According to vdW-DF2, Cd2 Mg1 S1 Se1 Te1 (space group Cm, #8) has a Debye temperature ΘD from the average sound velocity of 192.4 K.
According to HSE03, Ag1 In2 Sc1 (space group Fm-3m, #225) has a polycrystalline longitudinal elastic wave velocity vl of 3.495 km s⁻¹, a speed of sound (shear waves, polycrystal) of 1.595 km s⁻¹ and a Debye temperature ΘD from the average sound velocity of 192.4 K.
At the DFT-r2SCAN level, CoCrN2 (space group P63mc) (on the lattice of CoMoN2) shows an average nearest-neighbour interatomic distance of 1.985 Å and an average distance from the Cr site to its 6 nearest neighbors of 2.044 Å.
According to DFT-HSE06, K1 Sc1 Te2 (space group P6_3/mmc, #194) (remark: without LO-TO splitting) has a highest Γ-point phonon frequency of 255 cm-1.
At the optPBE-vdW level, K1 Li1 Te1 (space group P-6m2, #187) shows a VRH shear modulus G of 12.32 GPa, a VRH-averaged elastic modulus E of 30.35 GPa, an elastic stiffness constant C11 of 46.76 GPa, an elastic stiffness constant C12 of 14.11 GPa and an elastic stiffness constant C13 of 6.00 GPa.
According to DFT-HSE06, A15 V3Ga (space group Pm-3n) (+3% biaxial strain in the (001) plane, other dimensions held) has a wavenumber of the lowest-lying optical phonon at the Brillouin zone centre (negative if imaginary) of -118.4 cm-1.
According to DFT-PBEsol, GaB3N3As (space group P3m1) has a Debye temperature ΘD from the average sound velocity of 756.1 K.
At the DFT-PBEsol level, N4 Nb2 Ta1 Zr1 (space group P3m1, #156) shows an elastic stiffness constant C33 of 651.7 GPa, an elastic stiffness constant C44 of 181.7 GPa, a ν (Hill average) of 0.244, a polycrystalline longitudinal elastic wave velocity vl of 7.717 km s⁻¹, a speed of sound (shear waves, polycrystal) of 4.491 km s⁻¹ and a Debye temperature ΘD from the average sound velocity of 672.7 K.
According to optB88-vdW, TaNbRu3 (space group Cmcm) has a calculated band gap of 0.00 eV.
At the r²SCAN+D3(BJ) level, CNH6F (space group R3m, #160) (+0.5% isotropic strain within the (0001) plane) shows a volume per atom of 8.2 Å3/atom.
According to SOGGA, Mo3ZrSe8 (space group P-3m1) has a density of states within about 0.4 eV of the Fermi energy of 0.569 states/eV per atom.
At the DFT-HSE06 level, Pb1 Te1 (space group P6_3/mmc, #194) (-1.2% isotropic strain within the (11-20) plane) shows a calculated band gap of 0.25 eV. Experiment gives unstrained Pb1 Te1 (rock salt, Fm-3m) a band gap of 0.19 eV (4 K, earlier experiment).
According to vdW-DF3-opt2, Mo1 Pd1 Ti1 (space group P4/nmm, #129) (remark: doubtful: it includes the strain energy of another functional's geometry) has a formation energy of -0.43 eV/atom.
At the DFT-r2SCAN level, Ag3 Ge1 In2 (space group P6/mmm, #191) shows a wavenumber of the lowest-lying optical phonon at the Brillouin zone centre (negative if imaginary) of -39.57 cm-1.
According to DFT-r2SCAN, As7 Sb1 Ta4 (space group P1, #1) has a volume per atom of 18.7 Å3/atom.
According to DFT-PBEsol, In1 Re1 (space group P6/mmm, #191) has a wavenumber of the lowest-lying optical phonon at the Brillouin zone centre (negative if imaginary) of 51.87 cm-1.
At the PET-OMat-S (machine-learned potential) level, As1 Au1 Cu2 Te4 (space group I-42m, #121) shows a bulk elastic modulus of 51 GPa.
According to DFT-r2SCAN, In2 O6 Zn3 (space group R3m, #160) (+1.5% isotropic strain within the (0001) plane) has a wavenumber of the lowest-lying optical phonon at the Brillouin zone centre (negative if imaginary) of 55.63 cm-1.
According to HSE06+D3, CaAgSeCl (space group R-3m) has a lattice parameter a of 4.273 Å, a c-axis lattice parameter of 37.57 Å, a theoretical density of 4.401 g/cm3, an average nearest-neighbour interatomic distance of 2.749 Å, a minimum first-shell distance around Se of 2.720 Å and a longest Se–X distance (X = first-shell neighbor) of 2.961 Å.
At the Stillinger-Weber (force field) level, Hg4 S1 Te5 Zn2 (space group P3m1, #156) shows a VRH shear modulus G of 17.42 GPa, a VRH-averaged elastic modulus E of 46.76 GPa, an elastic stiffness constant C11 of 75.28 GPa, an elastic stiffness constant C12 of 38.17 GPa, an elastic stiffness constant C13 of 35.22 GPa and an elastic stiffness constant C33 of 77.24 GPa.
At the DFT-r2SCAN level, FeGa2Se4 (space group P-42m) (remark: not the ground state; without LO-TO splitting) shows a highest Γ-point phonon frequency of 270 cm-1.
According to DFT (LDA), Ba5 S1 Se4 (space group Immm, #71) has a calculated band gap of 1.87 eV.
According to PET-OMat-S (machine-learned potential), Ga5 Pd1 Sc3 (space group P-62m, #189) has a VRH shear modulus G of 59.68 GPa, a VRH-averaged elastic modulus E of 147.1 GPa, an elastic stiffness constant C11 of 160.6 GPa, an elastic stiffness constant C12 of 55.75 GPa, an elastic stiffness constant C13 of 58.15 GPa and an elastic stiffness constant C33 of 159.8 GPa.
At the WC level, YHOSe (space group P21/m) (-3% biaxial strain in the (001) plane) shows an elastic strain energy of 12.91 meV/atom and an average in-plane stress (tensile positive) of -4.208 GPa.